Calculated properties

Q: What does r²SCAN give for ordered Cs₀.₅Rb₀.₅Br in P4/mmm?
A: The calculated Eg is 5.0 eV.

Task: estimate the MACE-MPA-0 (machine-learned potential) result for Ta₃HfO₈ in I4/mmm.
Answer: average volume per atom 11 A^3/atom

Task: estimate the PBE result for GeBi₂Te₄ in R3m.
Answer: calculated Eg 0.3 eV
In experiments on GeBi2Te4 (alloy, R-3m), the band gap is 0.18 eV (10 K, photon-energy-dependent ARPES).

Q: What does HSE06@PBE give for a two-dimensional structure of SnSSe in Cm (2 layers) (remark: doubtful)?
A: The conduction band minimum below the vacuum level is 5.1 eV.

Q: What does PET-MAD-S 1.6+D3(BJ) (machine-learned potential) give for BiSbS2I2 in Pmc21?
A: The average volume per atom is 30 A^3/atom.

Task: estimate the SevenNet-0 (machine-learned potential) result for Na_Hf in ZrHfCN in P3m1 (1 in 9).
Answer: substitution energy E_sub 3.9 eV

Q: What does PET-MAD-S 1.6+D3(BJ) (machine-learned potential) give for HfSiS in P4/nmm?
A: The highest Γ-point phonon frequency of the simulation cell is 406.7 cm-1.

Q: What does PET-OMat-S (machine-learned potential) give for MoRb₄Se₃S in R3m?
A: The Voigt–Reuss–Hill shear modulus is 6.50 GPa, the aggregate Young's modulus Y (VRH) is 16.44 GPa, the highest Γ-point phonon frequency of the simulation cell is 364.6 cm-1, the mixing energy relative to Rb₄MoS₄ and Rb₄MoSe₄ in the P4̄3m structure is 0.064 meV per atom, the Poisson's ratio from the Hill-averaged bulk and shear moduli is 0.266 and the polycrystalline longitudinal elastic wave velocity vl is 2.418 km/s.

Q: What does PBEsol give for luzonite-type Al₀.₂₅Ga₀.₇₅As?
A: The formation energy from the elements is -0.3 eV atom⁻¹.

Q: What does PBE give for GaCuSSe in I2₁2₁2₁?
A: The calculated largest energy gap near the Fermi level is 0.288 eV and the calculated energy of the lowest unoccupied state relative to the highest occupied state is 0.288 eV.
As measured, GaCuSSe (I-42d) has an optical gap of 1.92 eV (temperature not clearly stated, probably 77 K, absorption).

Task: estimate the PBE result for YSc2AlN4 in P2/m.
Answer: directionally averaged hole effective mass (harmonic mean) 0.333 m₀

Q: What does rSCAN give for the (010) surface of Cd3ZnSe4 in Cm (10.5 Å film) (remark: doubtful: it includes the strain energy of another functional's geometry)?
A: The specific surface energy is 0.3 J/m2.